Calculated properties

With DFT-HSE06, we obtain for herzenbergite (stannous sulfide) a computed band gap E$_{g}$ of 1.38 eV. When it is measured, the band gap is 1.01 eV (powder, diffuse reflectance spectroscopy).
Calculations on CuSnO2 [P4mm] with revPBE+D3(BJ) yield a computed band gap E$_{g}$ of 0.00 eV.
With DFT-r2SCAN, we obtain for a (111)-oriented surface of CuRu$_{3}$ [Pm$\bar{3}$m] (slab thickness = 6.5 Å) a computed band gap E$_{g}$ of 0.00 eV.
Calculations on a (110)-oriented surface of alpha-calcium difluoride (slab thickness = 9.4 Å) with DFT-PBE yield a computed band gap E$_{g}$ of 5.74 eV. Experimentally, bulk CaF2 (Fm-3m) has a band gap of 12.0 eV.
Calculations on a (11$\bar{2}$0)-oriented surface of LiBiO$_{3}$ (lithium bismuthate) [R$\bar{3}$c] (slab thickness = 8.2 Å) with DFT (LDA) (remark: doubtful: the gap is so narrow that the bands may be crossed or inverted) yield a computed band gap E$_{g}$ of 0.03 eV. Experimentally, bulk LiBiO3 (Pccn) has an optical gap of 1.7 eV (diffuse reflectance).
With TPSS, we obtain for germanium-IV a computed band gap E$_{g}$ of 0.00 eV.
Calculations on LaOs$_{2}$Si$_{2}$ [I4/mmm] with DFT-r2SCAN yield a computed band gap E$_{g}$ of 0.00 eV.
With HSE06@PBE, we obtain for hexagonal diamond Si [P63/mmc] a computed band gap E$_{g}$ of 0.97 eV. When it is measured, the band gap is 1.2 eV (4-layer polytype, optical transmission).